Calculated properties

At the r2SCAN+rVV10 level, tetragonal YOBr (yttrium oxybromide) (P4/nmm) shows a min. optical phonon freq. (Γ point) of 79 cm^-1, an ω_max(Γ) with LO–TO splitting of 600 cm^-1 and a smallest principal static dielectric constant of 6.04. When NbC (Fm-3m) is measured, the volume is 11.16 Å³/atom (diffraction). At the GGA-PBEsol level, rock-salt NbC (Fm-3m) shows a volume per atom of 11.0 A^3/atom. Measurements on LaCl3 (P63/m) find a band gap of 7.0 eV and a density of 3.86 g/cm³ (single crystal). According to HSE06, hexagonal lanthanum(III) chloride has a calculated lowest direct bandgap of 5.81 eV and a D_calc of 3.77 g/cm³. In the lab, CuSbS2 (Pnma) shows a volume of 20.70 Å³/atom (diffraction). At the r2SCAN+rVV10 level, chalcostibite copper antimony disulfide shows a volume per atom of 20.5 A^3/atom. At the r²SCAN level, LaNi3Pt2 (Cmmm) shows a D_calc of 12.31 g/cm³, an energy above the convex hull of competing phases of -17 meV per atom, a cohesive energy per atom of 5.48 eV/atom and a DOS at the Fermi level of 0.64 per eV per atom. When Sc2O3 (bixbyite, Ia-3) is measured, the band gap is 6.3 eV. According to HSE06, Sc2O3 (R-3c) has a calculated lowest direct bandgap of 6.18 eV. According to r2SCAN+rVV10, monoclinic Tl₂Sn₂Te₃ (C2/m) (remark: without LO-TO splitting) has a top zone-centre optical mode of 147 cm^-1. At the r²SCAN level, cubic NaHgBi (F4̄3m) shows a net magnetization of 0.00 μB/atom. At the rev-vdW-DF2 level, trigonal Ta₂MoS₆ (P3m1) shows a volume per atom of 18.8 A^3/atom. According to r2SCAN+rVV10, tetragonal LiCeON (P4/nmm) has a D_calc of 4.63 g/cm³, an energy above the convex hull of competing phases of 153 meV per atom and a cohesive energy per atom of 5.43 eV/atom. According to r2SCAN+rVV10, K5Ti3O6F5 (P21) has a maximum longitudinal piezoelectric constant e33 of 2.46 C/m², a largest d33 over all crystal orientations of 45.3 pC/N, a maximum longitudinal piezoelectric voltage coefficient of 162.9 mV m/N, a max. piezoelectric shear coefficient d_shear of 106.8 pC/N, a hydrostatic piezoelectric strain constant of 10.8 pC/N and a largest squared coupling factor of the longitudinal thickness mode of 27.6 %. According to r2SCAN+rVV10, GaI (Cmcm) has a D_calc of 5.20 g/cm³, an energy above the convex hull of competing phases of 77 meV per atom and a cohesive energy per atom of 2.54 eV/atom. According to r²SCAN, hexagonal LiBaP (P6₃/mmc) has a D_calc of 3.78 g/cm³, an energy above the convex hull of competing phases of -40 meV per atom and a cohesive energy per atom of 3.44 eV/atom. At the r²SCAN level, tetragonal Li₅H (I4/mmm) shows a volume per atom of 16.1 A^3/atom. According to r2SCAN+rVV10, rhombohedral Ge₃Te₂Br₂ (R3̄m) has a maximum eigenvalue of the hole effective-mass tensor of 3.93 m₀, an energy separation between the highest and second-highest valence bands at the VBM k-point of 1.14 eV, a smallest splitting between the lowest and next conduction bands near the conduction band minimum of 0.00 eV, a minimum VB1–VB2 splitting over states near the VBM of 0.75 eV and a mean in-plane effective mass of electrons me* of 0.29 m₀. According to r²SCAN, tetragonal Ir₃ZnGa₂ (P4/mmm) has a D_calc of 15.78 g/cm³, an energy above the convex hull of competing phases of 7 meV per atom, a cohesive energy per atom of 5.16 eV/atom and a DOS at the Fermi level of 0.171 per eV per atom. According to r²SCAN, monoclinic YBi₃O₄S₂ (Pm) has an enthalpy of formation of -1.64 eV/atom. According to r2SCAN+rVV10, tetragonal LaLuBiO₂ (P4/mmm) has a current spin polarisation (positive for majority spin) of 0.0 %, an RMS Fermi velocity vF,rms of 11.42 10⁵ m/s, a ħω_p (minimum over directions) of 0.15 eV, a resistivity scaling figure of merit ρ0 × λ of 26.8 10⁻¹⁶ Ω m², a resistivity × electron MFP, best axis of 17.9 10⁻¹⁶ Ω m² and a largest principal value of ωp of 5.60 eV. According to DD-RSH-CAM with spin-orbit coupling, tetragonal KInTe₂ (I4/mcm) has a calculated band gap Eg of 1.95 eV. At the r2SCAN+rVV10 level, La3Ru4I (P-6m2) shows a volume per atom of 26.1 A^3/atom. According to Boltzmann equation in PET-MAD (on a structure that the potential relaxed and DFT didn't), tetragonal LaZnSbO (P4/nmm) (temperature: 300) has a Λ50 at 300 K (phonon BTE, MLIP) of 11.7 nm. At the r²SCAN level, monoclinic Li₂BeB (P2₁/m) shows a net magnetization of 0.00 μB/atom. According to HSE06, monoclinic Zn₂Sb₃I (C2/c) has a calculated band gap Eg of 1.67 eV. At the r²SCAN level, orthorhombic HoMgO₃ (Pnma) shows a volume per atom of 11.4 A^3/atom.